DFT results

C7H7ClO4 in P-1; HSE06+D3; a-axis lattice constant 3.773 Å; unit cell dimension b 8.079 Å; c-axis lattice parameter 13.02 Å; volumetric mass density 1.620 g/cc; avg. NN distance r$_{NN}$ 1.146 Å; minimum first-shell distance around Cl 1.720 Å [expt.: a = 3.729, b = 8.243, c = 13.056 Å (single crystal, 120 K, single-crystal diffraction, on the paper's own axes)]
CaCu6Si2 in P4/mmm; DFT (r2SCAN); a-axis lattice constant 4.046 Å; c-axis lattice parameter 7.720 Å; volumetric mass density 6.275 g/cc; avg. NN distance r$_{NN}$ 2.469 Å
K$_2$BaMnV$_2$O$_8$ in P$\bar{3}$m1, No. 164; DFT (r2SCAN); a-axis lattice constant 5.695 Å; c-axis lattice parameter 7.358 Å; volumetric mass density 4.020 g/cc; avg. NN distance r$_{NN}$ 1.946 Å; minimum first-shell distance around V 1.681 Å; maximum first-shell bond length around vanadium 1.732 Å [expt.: a = 5.734, c = 7.386 Å (293 K, diffraction)]
titanium zirconium oxide TiZrO$_4$ in C2/m, No. 12; DFT (r2SCAN); a-axis lattice constant 12.70 Å; unit cell dimension b 3.865 Å; c-axis lattice parameter 6.815 Å; volumetric mass density 4.206 g/cc; avg. NN distance r$_{NN}$ 1.914 Å; lattice parameter β (conventional cell) 106.5 deg [expt.: TiZrO4 (orthorhombic, Pbcn): density = 5.15 g/cm³ (theoretical density from unit cell)]
monoclinic Y$_2$O$_3$ in C2/m, No. 12, +1.5% biaxial strain in the (010) plane; DFT (r2SCAN); a-axis lattice constant 14.16 Å; unit cell dimension b 3.450 Å; c-axis lattice parameter 8.744 Å; volumetric mass density 5.351 g/cc; avg. NN distance r$_{NN}$ 2.245 Å; minimum first-shell distance around Y 2.208 Å [expt.: Y2O3 (C2/m): a = 13.892, b = 3.494, c = 8.614 Å (synchrotron powder XRD, on the paper's own axes); unstrained Y2O3 (monoclinic, C2/m): density = 5.41 g/cm³ (theoretical (X-ray) density)]
V3Te2Se4 in Cm, +1% uniaxial strain along [010]; r2SCAN+D3(BJ); a-axis lattice constant 13.72 Å; unit cell dimension b 3.431 Å; c-axis lattice parameter 8.756 Å; volumetric mass density 6.259 g/cc; avg. NN distance r$_{NN}$ 2.473 Å; minimum first-shell distance around Te 2.547 Å
Fe$_3$Sn$_2$ intermetallic in R$\bar{3}$m, No. 166, -3% biaxial strain in the (0001) plane; DFT (PBEsol); a-axis lattice constant 5.091 Å; c-axis lattice parameter 19.77 Å; volumetric mass density 9.095 g/cc; avg. NN distance r$_{NN}$ 2.532 Å; minimum first-shell distance around Fe 2.476 Å; maximum first-shell bond length around iron 2.732 Å [expt.: unstrained Fe3Sn2 (R-3m): a = 5.34, c = 19.8 Å]
magnesium scandium oxide MgSc$_3$O in Cmcm, No. 63; DFT (r2SCAN); a-axis lattice constant 3.324 Å; unit cell dimension b 12.39 Å; c-axis lattice parameter 8.994 Å; volumetric mass density 3.141 g/cc; avg. NN distance r$_{NN}$ 2.406 Å